Computed values

According to r²SCAN+U, Fe3B7O14 (space group Cc) has a vibrational free energy (50 K) of 117 meV/atom, a vibrational free energy (100 K) of 117 meV/atom, a vibrational free energy (200 K) of 113 meV/atom, a vibrational free energy (298 K) of 104 meV/atom, a vibrational free energy (600 K) of 53 meV/atom and a vibrational free energy (1000 K) of -63 meV/atom.
At the r²SCAN+U level, Ba$_4$FeTaO$_8$ (barium iron tantalum oxide) (space group Cmmm) (at 600 K) shows a cubic forces at classical thermal displacements percent of harmonic of 22, a four phonon percent of heat carrying phonons scattering of 13 and a tunnelling percent of conductivity of 21.
According to r²SCAN+rVV10, CuGaSnSe$_4$ (copper gallium tin selenide) (space group I$\bar{4}$) (at 300 K) has a median free path (heat carriers) of 82 nm, a median speed (heat carriers) of 1.9 km/s and a median lifetime (heat carriers) of 40 ps.
According to r2SCAN, Ni$_2$PdSb$_6$ (nickel palladium antimonide) (space group P$\bar{3}$1m) has a resistivity rise at 300 K of 0.35 % per K, a resistivity at 77 K of 3.8 μΩ cm, a resistivity of 8nm wire along best of three axes at 300 K of 35 μΩ cm, a current weighted mean free path at 300 K of 13 nm, a Drude lifetime at 300 K of 18 fs and an electronic thermal conductivity by Wiedemann Franz at 300 K of 36 W/(m K).
When Bi2Se3 (R-3m) is measured, the thermal conductivity is 1.74 W/(m K) (in the basal plane, 300 K, less the electrons' part, lattice part) and the thermal conductivity is 2.4 W/(m K) (298 K). According to r²SCAN+rVV10, alpha-bismuth triselenide (at 300 K) has a lattice thermal conductivity (a) of 2.7 W/(m K), a lattice thermal conductivity (b) of 2.7 W/(m K) and a lattice thermal conductivity (c) of 0.83 W/(m K).
At the HSE06 level, cadmium hydroxide chloride (space group P6$_3$mc) shows an electronic permittivity of 3.27, a refractive index of 1.81, a birefringence of 0.054, a reflectance below the gap of 0.083 and an electronic polarisability of 6.06 Å³ per formula unit.
At the r²SCAN+rVV10 and HSE06 level, KEuPS$_4$ (space group Pnma) (remark: has imaginary modes) shows an electronic permittivity of 4.00, a refractive index of 2.00, a birefringence of 0.152, a reflectance below the gap of 0.111, an electronic polarisability of 21.0 Å³ per formula unit and a highest polar longitudinal frequency of 599 cm-1.
At the r²SCAN + spin-orbit coupling level, Cs$_2$Te$_2$ (cesium telluride) (space group Pbam) (remark: The undoped crystal's own electrons and holes change the coefficient by 10 μV/K or more up to 10¹⁸ per cm³ at 900 K, and the second set's often at heavier doping and lower temperature too. Those values hang on the gap, and on giving electrons and holes the same relaxation time. r2SCAN usually makes a gap too narrow. HSE06 gives these bands a gap of 1.74 eV) shows a undoped conductivity over relaxation time (a, 600 K) of 2.2e-05 ×10¹⁸ per Ω m s, a undoped conductivity over relaxation time (a, 900 K) of 0.0024 ×10¹⁸ per Ω m s, a undoped conductivity over relaxation time (b, 600 K) of 2.2e-05 ×10¹⁸ per Ω m s, a undoped conductivity over relaxation time (b, 900 K) of 0.0026 ×10¹⁸ per Ω m s, a undoped conductivity over relaxation time (c, 600 K) of 5.1e-05 ×10¹⁸ per Ω m s and a undoped conductivity over relaxation time (c, 900 K) of 0.0051 ×10¹⁸ per Ω m s.
At the HSE06 + spin-orbit coupling level, electrons in the conduction band of T-yttrium orthotantalate (space group I4$_1$/a) shows a Seebeck coefficient at 900 K (doping 1e+18 per cm³) of -809 μV/K, a Seebeck coefficient at 900 K (doping 1e+19 per cm³) of -611 μV/K, a Seebeck coefficient at 900 K (doping 1e+20 per cm³) of -412 μV/K and a Seebeck coefficient at 900 K (doping 1e+21 per cm³) of -214 μV/K.
At the r2SCAN level, Ba2SrO3 (space group P-3m1) shows a formation energy of -2.81 eV/atom.
According to HSE06 + spin-orbit coupling, electrons in the conduction band of Cu$_3$AsO$_4$ (space group P$\bar{4}$3m) has a Seebeck coefficient at 600 K (doping 1e+18 per cm³) of -248 μV/K, a Seebeck coefficient at 600 K (doping 1e+19 per cm³) of -237 μV/K and a Seebeck coefficient at 600 K (doping 1e+20 per cm³) of -96 μV/K.
According to r²SCAN + spin-orbit coupling, electrons in the conduction band of MgH$_4$C$_4$O$_6$ (space group C2/c) has a Seebeck coefficient at 600 K (doping 1e+18 per cm³) of -766 μV/K, a Seebeck coefficient at 600 K (doping 1e+19 per cm³) of -567 μV/K, a Seebeck coefficient at 600 K (doping 1e+20 per cm³) of -369 μV/K and a Seebeck coefficient at 600 K (doping 1e+21 per cm³) of -168 μV/K.